Computed values

compound; symmetry; case; theory; remark; result; measured
rhombohedral Li2TaNbO6; R3; neutral tantalum monovacancy, 40-site supercell; GGA-PBE; -; "total spin moment m_s of the cell 5 μB; maximum spin magnetic moment on a single atom 0.849 μB"; -
BiSbSe3; R3m; sheet, 3 layers; r²SCAN+D3(BJ); doubtful; E_vac − E_VBM 5.33 eV; -
wurtzite zinc telluride; -; (11-20) slab, 8.6-Å-thick slab; HSE06@PBE; -; theoretical minimum direct energy gap 2.975 eV; ZnTe (P63mc): optical gap 3.13 eV (nanostructure, 1.5 nm, (11-20) face, UV-Vis absorption)
2H-WSSe; -; -; LDA (VWN); -; m_e* 0.46 m_0; -
monoclinic Te5Se; P2; (100) slab, 11.6-Å-thick slab; GGA-PBE; -; "⟨d_NN⟩ 2.707 Å; slab thickness between the outermost nuclei 10.38 Å; minimum atomic pair distance r_min 2.612 Å"; -
monoclinic NbW3S4Se4; Cm; free-standing 2D crystal, layer count 1; DFT-LDA; -; electronic DOS in a window of about ±0.2 eV centered on the Fermi energy 0.367 states/eV per atom; -
tetragonal WRuO4; P-421m; phosphorus replacing oxygen (next to 2 Ru and 1 W), on 1 of 16 sublattice sites; r2SCAN meta-GGA; -; substitution energy E_sub 4.06 eV; -
tetragonal WGeSi; P4/nmm; (100) slab, 11.4-Å-thick slab; GGA-PBEsol; -; specific surface energy 2.54 J/m2; -
GeSiN2S; Cm; -; MACE-MPA-0 (machine-learned potential); -; elastic Debye temperature θ_D 514.6 K; -
cubic yttrium ruthenate; Fd-3m; -; DFT-LDA; -; unit-cell edge length a 9.982 Å; a = 10.143 Å (pyrochlore, neutron powder diffraction)
CoCu; C2/m; (100) surface, 8.2 Å film; GGA-PBE; -; specific surface energy 1.53 J/m2; -
Zr2ScN3; Immm; -; WC; -; electronic DOS in a window of about ±0.4 eV centered on the Fermi energy 0.260 states/eV per atom; -
lead sulfide; -; free-standing 2D crystal; WC; -; E_vac − E_VBM 4.28 eV; -
rhombohedral CoFe; R-3m; (11-20) slab, 7.6-Å-thick slab; GGA-PBE; -; magnetic moment 2.16 μB/atom; -
tetragonal vanadium disulfide; P42/mnm; (100) slab, 8.5-Å-thick slab; SevenNet-l3i5 (machine-learned potential); -; specific surface energy 0.02 J/m2; -
tetragonal SrPd2Ge2; I4/mmm; gold replacing palladium, on 1 of 10 sublattice sites; r2SCAN meta-GGA; -; electronic DOS in a window of about ±0.4 eV centered on the Fermi energy 0.494 states/eV per atom; -
tetragonal ordered AlAs0.4Sb0.6; I-4m2; neutral antimony self-interstitial, 30 atoms per supercell, pure elements as reference; MACE-MPA-0 (machine-learned potential); -; defect formation energy 2.79 eV; -
MnGa; -; (101) film, about 9 Å thick ({111} on the underlying cubic axes), with Hg for the outermost Ga; GGA-PBEsol; -; work function 4.66 eV; -
hexagonal Mg2PtSi; P63/mmc; neutral magnesium monovacancy, 32-site supercell; GGA-PBEsol; -; electronic DOS in a window of about ±0.4 eV centered on the Fermi energy 0.185 states/eV per atom; -
trigonal InAlAsSb; P3m1; (11-20) slab, 10.8-Å-thick slab; HSEsol; -; E_vac − E_VBM 5.39 eV; -
Bi5SbTe9; -; neutral tellurium monovacancy (site 7 of 9) in a sheet, 30-site supercell; r2SCAN meta-GGA; -; "separation of the outermost nuclei along the surface normal 7.547 Å; average outward relaxation of the first-neighbor shell around the defect -0.116 Å; max. displacement of host atoms 0.443 Å"; -
RbCuO; I4/mmm; N substituting for O, 25% N; mBJ; -; "total spin moment m_s of the cell 1 μB; maximum spin magnetic moment on a single atom 0.468 μB"; -
monoclinic NaSn2; C2/m; neutral tin monovacancy (site 5 of 5), 24-atom cell, Na-rich growth conditions; GGA-PBE; doubtful: it includes the strain energy of another functional's geometry; defect formation energy 0.74 eV; -
trigonal ordered Sc0.5In0.5N; P3m1; (11-20) slab, 3.5-Å-thick slab; GGA-PBE; -; theoretical band gap E_g 1.57 eV; -
rhombohedral ZnSnAsSb; R3m; (11-20) slab, 4.3-Å-thick slab; r²SCAN+SOC; doubtful: it includes the strain energy of another functional's geometry; specific surface energy 0.45 J/m2; -
AgBiS2; R-3m; -; PBEsol+D3(BJ); doubtful: it includes the strain energy of another functional's geometry; formation energy from the elements -0.20 eV per atom; AgBiS2 (phase not stated): formation enthalpy -118.6 kJ/mol (298 K, EMF)
hexagonal ordered W0.5Mo0.5Te2; P-6m2; -; rev-vdW-DF2; -; compression modulus 40 GPa; -
orthorhombic ruthenium diboride; -; neutral carbon interstitial, 24-site supercell; LAK; -; electronic DOS in a window of about ±0.4 eV centered on the Fermi energy 0.245 states/eV per atom; -
hafnium oxide; -; film, in (001) orientation,, slab thickness of about 8 Å; r2SCAN meta-GGA; -; E_vac − E_VBM 7.56 eV; -
orthorhombic HfZrN; Pmn21; -; r2SCAN meta-GGA; -; electronic DOS in a window of about ±0.4 eV centered on the Fermi energy 0.412 states/eV per atom; -
α-cristobalite SiO2; P41212; -; HSEsol; -; theoretical band gap E_g 7.56 eV; SiO2 (α-quartz, P3121): band gap 8.9 eV
alpha-platinum dioxide; P-3m1; free-standing 2D crystal, 4L; revTPSS; -; theoretical band gap E_g 1.55 eV; PtO2 (P-3m1): band gap 1.8 eV (nanostructure, quoted from Jin et al.)